DFT results

Compound & Space group & System & lab value & Theory & Remark & Result \\
\hline
gallium(II) sulfide & Pnnm, no. 58 & - & GaS (beta polytype, hexagonal, P63/mmc): band gap 2.59 eV (77 K) & r²SCAN+rVV10 & doubtful: it relaxed to a cell whose proportions differ from the given one's by over 8% & calculated largest spacing between adjacent energy levels near the Fermi level 2.493 eV; calculated highest occupied to lowest unoccupied eigenvalue gap 2.493 eV \\
CaRuO3 & Pnma & - & volume 11.29 Å³/atom (diffraction) & GGA-PBEsol & doubtful & atomic volume 11.1 Å³ per atom \\
Sc4TiIn5 & P4/mmm & (110) surface, 4.4 Å film & - & DFT-LDA & - & magnetization M 0.12 μB per atom \\
germanium monoxide & Imm2, no. 44 & 2D form, number of layers: 1 & - & DFT-LDA & doubtful: it includes the strain energy of another functional's geometry & E_f -1.30 eV atom⁻¹ \\
hafnium digermanide & P3212, no. 153 & Sc atom occupying a Hf lattice site (Sc_Hf), 1 of 9 replaced & - & r²SCAN+SOC & - & DOS near EF (about ±0.4 eV) 0.376 states/eV per atom \\
BiTl2ScS4 & P2/m, no. 10 & Cd atom occupying a Bi lattice site (Cd_Bi), 1 of 4 replaced & - & r²SCAN+SOC & - & calculated largest spacing between adjacent energy levels near the Fermi level 0.470 eV; calculated highest occupied to lowest unoccupied eigenvalue gap 0.000 eV \\
ferroelectric lithium tantalate & - & Re atom occupying a Li lattice site (Re_Li), 1 of 8 replaced & - & DFT-LDA & doubtful: it includes the strain energy of another functional's geometry & ΔE_sub 4.96 eV \\
IrSrSi(001) slab & P213, no. 198 & 12.9 Å slab & - & SOGGA & - & work function 2.88 eV \\
Zn2Sn4Cd2O7N & P1, no. 1 & dopants close together & - & optPBE-vdW & doubtful: it includes the strain energy of another functional's geometry & pair interaction energy E_int (negative values indicate attraction) -0.043 eV \\
glaserite-type V2YK3O8 & - & - & - & evGW0@r²SCAN & - & calculated largest spacing between adjacent energy levels near the Fermi level 6.550 eV; calculated highest occupied to lowest unoccupied eigenvalue gap 6.550 eV \\
Al4CrHf(001) slab & Pmma, no. 51 & 6.6 Å slab & - & HSE06 hybrid DFT & - & magnetization M 0.55 μB per atom \\
hafnium silicate & I41/amd, no. 141 & - & volume 10.73 Å³/atom (diffraction) & SevenNet-l3i5 (machine-learned potential) & - & atomic volume 11.0 Å³ per atom \\
Ga4Au3RhCa2 & P-4m2, no. 115 & neutral antisite Rh on the Au sublattice (Rh_Au) (4-fold site), 30-atom supercell & - & r2SCAN meta-GGA & - & DOS near EF (about ±0.4 eV) 0.364 states/eV per atom \\
ZrBi3Ag3S8 & R-3m, no. 166 & - & - & GGA-PBEsol & - & E_f -0.51 eV atom⁻¹ \\
AgV2O6(110) slab & P-1, no. 2 & 9.9 Å slab & - & r2SCAN meta-GGA & - & magnetization M 0.11 μB per atom \\
CoAuO2(11-20) slab & R-3m, no. 166 & 4.3 Å slab & - & LDA+U+SOC & - & highest spin moment of any atom 2.882 Bohr magnetons; maximum magnitude of the site-projected orbital moment 0.258 Bohr magnetons \\